Computed values

Within PBE+D3(BJ), hexagonal WPtS4 (P-6m2) (+2% biaxial strain parallel to (0001)) is found to have a cell volume per atom of 18.5 Å^3/atom.

Within PET-OMat-S+D3(BJ) (machine-learned potential), 1T-tin diselenide (ε_[11-20] = +2.25%, uniaxial) is found to have a cell volume per atom of 25.3 Å^3/atom. Measurements on unstrained SnSe2 (P-3m1) find a volume of 25.64 Å³/atom (diffraction).

Within PET-MAD-S 1.6 (machine-learned potential), orthorhombic Pb4Zr2Sb2O13 (Imm2) (external pressure of 3 GPa) is found to have a cell volume per atom of 14.3 Å^3/atom.

Within EAM (force field), Zr2PtAg (P4/mmm) (remark: doubtful: it relaxed to a cell whose proportions differ from the given one's by over 8%) is found to have a cell volume per atom of 20.1 Å^3/atom.

tetragonal V2Al5 (P4/mbm) (+0.5% biaxial strain parallel to (001)) was studied in PET-MAD-S 1.6 (machine-learned potential), where its cell volume per atom equals 15.5 Å^3/atom.

Within DFT (PBEsol), KCuVN2 (P-4m2) (-1.5% biaxial strain in the (001) plane) is found to have a cell volume per atom of 14.6 Å^3/atom.

rhombohedral PbZnSiS4 (R3m) was studied in PBE+D3(BJ), where its cell volume per atom equals 22.2 Å^3/atom.

Within DFT (PBE), orthorhombic Hf2CoGeSi3 (Cmcm) is found to have a cell volume per atom of 15.8 Å^3/atom.

Within DFT-LDA, Bi2RuScO6 (R3) (remark: doubtful) is found to have a cell volume per atom of 12.2 Å^3/atom.

zinc-blende CdTe (F-43m) (at 1 GPa) was studied in DFT-LDA, where its cell volume per atom equals 32.5 Å^3/atom. As measured, CdTe (F-43m) at ambient pressure has a volume of 34.01 Å³/atom (diffraction).

Within DFT (PBE), tetragonal Ba2HfO4 (I4/mmm) is found to have a cell volume per atom of 17.1 Å^3/atom.

Within DFT (PBE), rhombohedral PdAuAgPb (R-3m) (external pressure of 5 GPa) is found to have a cell volume per atom of 18.6 Å^3/atom.

cubic MgInGe (F-43m) was studied in r2SCAN meta-GGA, where its cell volume per atom equals 24.2 Å^3/atom.

Within CHGNet 0.3.0 (machine-learned potential), rutile-type silica is found to have a cell volume per atom of 8.0 Å^3/atom. Measurements on it find a volume of 7.75 Å³/atom (diffraction).

hexagonal TiBi (P63/mmc) was studied in PET-OMat-S (machine-learned potential), where its cell volume per atom equals 24.3 Å^3/atom.

PtSeTe (P3m1) was studied in DFT-LDA, where its cell volume per atom equals 21.9 Å^3/atom.